Simulation summary

| crystal | space group | case | measured | theory | remark | result |
|---|---|---|---|---|---|---|
| CsNaOsO4 | I-4 | - | - | PBEsol | - | bulk modulus 16 GPa |
| MgZr2Rh3 | No. 123 | - | - | PET-OMat-S (machine-learned potential) | - | ΔEf -0.8 eV atom⁻¹ |
| AgCu | No. 166 | fixed PtCu cell | - | AM05 | - | average DOS within approximately ±0.2 eV of the Fermi level 0.273 states/eV per atom; mean carrier speed at the Fermi energy 12.40 10⁵ m/s; orientationally averaged unscreened plasma frequency 9.180 eV; ωp (basal plane) 9.239 eV; Drude plasma energy ħω_p along the c axis 9.061 eV; orientation-averaged ρλ product 7.352 10⁻¹⁶ Ω m² |
| La2Ag2SiAl | P3m1 | - | - | r2SCAN+SOC | doubtful: it includes the strain energy of another functional's geometry | ΔEf -0.5 eV atom⁻¹ |
| Cd5Sn3Se8 | R-3m | +1.5% biaxial strain in the (0001) plane | - | r2SCAN+SOC | - | calculated E_gap 0.0 eV |
| Hf2WAl3 | R-3m | -1.5% uniaxial strain along [0001] | - | r2SCAN+SOC | - | average DOS within approximately ±0.2 eV of the Fermi level 0.573 states/eV per atom; strain energy Es 3.048 meV per atom; longitudinal stress in uniaxial tension (+) or compression (−) -3.816 GPa |
| SrAu2 | Fd-3m | - | - | WC | - | average DOS within approximately ±0.2 eV of the Fermi level 0.668 states/eV per atom |
| AsP | P-3m1 | - | - | rVV10 | - | lowest zone-centre optic mode frequency (negative when imaginary) 34.22 cm⁻¹ |
| Ti2Bi | No. 139 | - | - | HSE06 | - | lowest zone-centre optic mode frequency (negative when imaginary) 70.80 cm⁻¹ |
| PdAg3 | No. 221 | - | - | r2SCAN | - | bulk resistivity at room temperature 2 μΩ·cm |
| stannite Cu2ZnSnSe4 | - | - | density = 5.675 g/cm³ (stannite, 300 K, X-ray), a = 5.688, c = 11.401 Å (powder XRD) | PBEsol | - | mass per unit volume 5.730 g/cm^3; mean NN distance 2.420 angstrom; lattice parameter a 5.666 angstrom; lattice parameter c 11.32 angstrom; mean Sn-site bond distance (CN = 4) 2.593 angstrom |
| ZrGaZn2 | No. 139 | - | - | HSE06 | - | ΔEf -0.2 eV atom⁻¹ |